First-principles data

Calculations on Cs₂MgI₂Br₂ (I4/mmm) with r2SCAN+rVV10 yield an atomic volume of 39.2 Å³ per atom. Calculations on PbCr₂O₈ (P3̄m1) with r2SCAN+rVV10 yield an atomic volume of 13.7 Å³ per atom. With r2SCAN+rVV10, we obtain for CuIn3Sb2Se2 (P-4m2) an atomic volume of 29.2 Å³ per atom. With r2SCAN, we obtain for GdAuGe (P6₃mc) an atomic volume of 21.4 Å³ per atom. Calculations on NiIn2 (Fm-3m) with r2SCAN yield an atomic volume of 19.5 Å³ per atom. Calculations on Fe2RhSi (F-43m) with PBE yield an atomic volume of 12.2 Å³ per atom. With r2SCAN+U, we obtain for Ba₂WMoO₆ (I4/mmm) an atomic volume of 13.8 Å³ per atom. With r2SCAN, we obtain for NaCuMnS₂ (P3m1) an atomic volume of 18.2 Å³ per atom. With r2SCAN, we obtain for V4CNH2 (P2/c) an atomic volume of 8.1 Å³ per atom. Calculations on PaNSe (R-3m) with r2SCAN+rVV10 yield an atomic volume of 20.8 Å³ per atom. With r2SCAN+U+rVV10, we obtain for CsMo₂Br₆Cl (I4₁/amd) an atomic volume of 29.8 Å³ per atom. With HSE06, we obtain for lead tetraborate (PbB₄O₇) (Pmn2₁) an atomic volume of 8.6 Å³ per atom. In experiments on PbB4O7 (Pmn21), the volume is 8.58 Å³/atom (293 K, diffraction).